crystal & space group & case & functional & remark & result & measured \\
\hline
Ni2InSb & P4/mmm & - & PET-OMat-S (machine-learned potential) & - & volume 16 Å³ per atom & - \\
MnFe$_3$ & P4/mmm & - & PET-OMat-S (machine-learned potential) & - & volume 11 Å³ per atom & - \\
Al3PAs2 & P3m1 & +0.5% biaxial strain in the (0001) plane & DFT (r2SCAN) & - & energy relative to the unstrained cell 0.584 meV/atom; mean in-plane stress, positive in tension 0.895 GPa & - \\
Mg$_3$ZnCd$_2$S$_3$Se$_3$ & Cm & uniaxial strain ε = +1.5% along [010] & DFT (r2SCAN) & - & hole mass (harmonic mean over directions) 0.468 m_e; energy relative to the unstrained cell 0.896 meV/atom; uniaxial stress, positive in tension 0.809 GPa & - \\
VMoN$_2$ & P-6m2 & - & LAK & - & density of states within about 0.2 eV of the Fermi level 0.565 states/eV per atom & - \\
CrAs & Pnma & - & PET-OMat-S (machine-learned potential) & - & volume 15 Å³ per atom & volume = 15.57 Å³/atom (diffraction) \\
TaMoCN & R3m & - & DFT (PBEsol) & - & density 11.81 g/cm³; mean distance to the nearest neighbour 2.127 Å; lattice constant a 3.105 Å; lattice constant c 15.29 Å; mean distance from the Mo site to its 6 nearest neighbours 2.234 Å & - \\
ordered Ga$_{0.125}$Al$_{0.875}$N & P3m1 & - & DFT (PBEsol) & - & hole mass (harmonic mean over directions) 0.792 m_e & - \\
TiMoN$_2$ & P-6m2 & +1.5% strain along the [0001] axis, no transverse cell relaxation & DFT (LDA) & - & calculated band gap 0.0 eV & - \\
Gd3Cu3Bi4 & I-43d & - & PBE+U & - & lattice constant a 9.914 Å & - \\
RuPtGeSi & Pmn21 & - & HSEsol & - & calculated band gap 0.0 eV & - \\
ordered In$_{0.8}$Al$_{0.2}$P & Imm2 & - & DFT (PBE) & - & lattice constant a 4.143 Å; lattice constant b 20.73 Å; lattice constant c 5.856 Å; density 4.235 g/cm³; mean distance to the nearest neighbour 2.497 Å; shortest distance from In to its first shell of neighbours 2.559 Å & - \\
ordered Ta$_{0.5}$Nb$_{0.5}$O$_2$ & Pmmm & uniaxial strain ε = +1% along [010] & DFT (r2SCAN) & - & density of states within about 0.4 eV of the Fermi level 0.376 states/eV per atom; energy relative to the unstrained cell 1.650 meV/atom; uniaxial stress, positive in tension 4.916 GPa & - \\
Sr2NbTiO6 & P4/mmm & at 4 GPa & SevenNet-0 (machine-learned potential) & - & volume 13 Å³ per atom & - \\
ScGaO$_3$ & R32 & - & DFT (r2SCAN) & - & elastic constant C33 307.4 GPa; elastic constant C44 83.27 GPa; Poisson's ratio (Hill average) 0.311; longitudinal speed of sound in a polycrystal 8.060 km/s; transverse speed of sound in a polycrystal 4.218 km/s; elastic Debye temperature 638.1 K & - \\
SrMgGe & F-43m & - & vdW-DF-cx & - & lowest optical phonon at the zone centre (negative if imaginary) 165.3 cm⁻¹ & - \\
ZrWAlC & P-3m1 & P3m1 site ordering, fraction of unlike pairs = 0% & SevenNet-l3i5 (machine-learned potential) & - & energy relative to the P-6m2 order 52.30 meV/atom & - \\
octalithium stannate & R-3 & +2% biaxial strain in (10-10), no Poisson relaxation & DFT (PBEsol) & doubtful & hole mass (harmonic mean over directions) 1.924 m_e & - \\
Sc3GaN4 & P4/mmm & on the lattice of Sc3InN4 & HSEsol & - & calculated smallest direct gap 1.353 eV & - \\
ordered Cd$_{0.75}$Zn$_{0.25}$Te$_{0.5}$Se$_{0.5}$ & Amm2 & -3.6% strain along the [001] axis, no transverse cell relaxation & HSE06@PBE & - & calculated smallest direct gap 1.311 eV & - \\
ordered Zr$_{0.25}$Ti$_{0.75}$O$_2$ & Cm & - & PET-MAD-S 1.6+D3(BJ) (machine-learned potential) & - & volume 12 Å³ per atom & - \\
CdCuO2 & P-4m2 & - & DFT (r2SCAN) & doubtful: it includes the strain energy of another functional's geometry & formation energy -0.9 eV per atom & - \\
CdZn$_5$O$_6$ & Cm & - & DFT (PBE) & - & mean distance from the Cd site to its 4 nearest neighbours 2.185 Å & - \\
RbW$_2$O$_6$ & Fd-3m & biaxially strained by -0.8% in the (001) plane & PET-OMAD-S (machine-learned potential) & - & energy relative to the unstrained cell 1.445 meV/atom; mean in-plane stress, positive in tension -1.931 GPa & - \\